DFT results

(H3O)AsF6 (space group P-1) was studied in r2SCAN + spin-orbit coupling, where its r2SCAN gap with the coupling equals 6.33 eV.
Within r2SCAN + spin-orbit coupling, monoclinic HfVO4F (space group C2/m) is found to have a r2SCAN gap with the coupling of 3.15 eV.
C34H30O8 (space group P-1) was studied in r2SCAN + spin-orbit coupling, where its r2SCAN gap with the coupling equals 2.32 eV.
Within r2SCAN + spin-orbit coupling, Lu2ZnSe4 (space group Fd-3m) is found to have a r2SCAN gap with the coupling of 0.49 eV.
rhombohedral SrBi2PtO6 (space group R3) was studied in r2SCAN + spin-orbit coupling, where its r2SCAN gap with the coupling equals 1.44 eV.
KPaV2O8 (space group P-3m1) was studied in r2SCAN + spin-orbit coupling, where its r2SCAN gap with the coupling equals 3.39 eV.
Within r2SCAN + spin-orbit coupling, monoclinic C12H14CaN2O8 (space group C2/m) is found to have a r2SCAN gap with the coupling of 3.17 eV.
Within r2SCAN + spin-orbit coupling, monoclinic TlLaP2S6 (space group P2_1/c) is found to have a r2SCAN gap with the coupling of 2.81 eV.
monoclinic MgH2Se2O8 (space group P2_1/c) was studied in r2SCAN + spin-orbit coupling, where its r2SCAN gap with the coupling equals 4.42 eV.
Within r2SCAN + spin-orbit coupling, Bi2Mg4O9 (space group P-3c1) is found to have a r2SCAN gap with the coupling of 1.89 eV.
orthorhombic Fr2PbO3 (space group Cmcm) was studied in r2SCAN + spin-orbit coupling, where its r2SCAN gap with the coupling equals 1.82 eV.
triclinic C38H32F2N2Si2 (space group P-1) was studied in r2SCAN + spin-orbit coupling, where its r2SCAN gap with the coupling equals 2.20 eV.
Within r2SCAN + spin-orbit coupling, hexagonal RbSc(SeO3)2 (space group P6_3mc) is found to have a r2SCAN gap with the coupling of 4.72 eV. In the lab, it shows an optical gap of 4.9 eV (298 K, UV-vis diffuse reflectance).
Within r2SCAN + spin-orbit coupling, orthorhombic Ba2ZnAsP (space group Pmmn) is found to have a r2SCAN gap with the coupling of 0.31 eV.
Within r2SCAN + spin-orbit coupling, monoclinic Tl2CeAg2S4 (space group C2/m) is found to have a r2SCAN gap with the coupling of 0.61 eV.
SO3 (space group P21/c) was studied in r2SCAN + spin-orbit coupling, where its r2SCAN gap with the coupling equals 6.16 eV.
orthorhombic RaSrPb2O6 (space group Pmc2_1) was studied in r2SCAN + spin-orbit coupling, where its r2SCAN gap with the coupling equals 0.59 eV.
Within r2SCAN + spin-orbit coupling, monoclinic IrAsS4 (space group C2/m) is found to have a r2SCAN gap with the coupling of 0.37 eV.
monoclinic CsMgSbS3 (space group P2_1/m) was studied in r2SCAN + spin-orbit coupling, where its r2SCAN gap with the coupling equals 1.84 eV.
Within r2SCAN + spin-orbit coupling, C15H16N2O5 (space group P21) is found to have a r2SCAN gap with the coupling of 2.84 eV.
triclinic C11H8CdClN3S (space group P-1) was studied in r2SCAN + spin-orbit coupling, where its r2SCAN gap with the coupling equals 2.77 eV.
Within r2SCAN + spin-orbit coupling, monoclinic Bi2(SeO3)2(SeO4) (space group C2/c) is found to have a r2SCAN gap with the coupling of 3.61 eV.
Within r2SCAN + spin-orbit coupling, trigonal Tl3MgCd2F9 (space group P-3m1) is found to have a r2SCAN gap with the coupling of 4.33 eV.
Within r2SCAN + spin-orbit coupling, rhombohedral Tl2CaP2O6 (space group R-3m) is found to have a r2SCAN gap with the coupling of 3.65 eV.